- cubic inverse perovskite Sr3GeO: DFT (r2SCAN) atomic volume 25.7 Å3/atom; vs experimental value: Sr3GeO (Pnma): volume 25.73 Å³/atom (diffraction)
- MgBeZn2O4 (I-42m): DFT (PBEsol) atomic volume 10.3 Å3/atom
- KRbAl2Se4 (Pm), on the lattice of KRbAl2S4: DFT (PBEsol) static dielectric constant κ 7.7
- HfTiHg (P4/nmm): MS-PBEl computed E_gap 0.00 eV
- TaRh2B4 (Immm), -1.5% [001] uniaxial strain: hybrid DFT (HSE06) computed E_gap 0.00 eV
- Rh6As3P (Fmm2): vdW-DF-cx (remark: doubtful: it includes the strain energy of another functional's geometry) ΔH_f -0.40 eV atom⁻¹
- CaAg2GaS4 (I-42m), constrained to the SrAg2GaS4 lattice: DFT (r2SCAN) computed E_gap 0.00 eV
- Mg2AuIn (P4/mmm): hybrid DFT (HSE06) computed E_gap 0.00 eV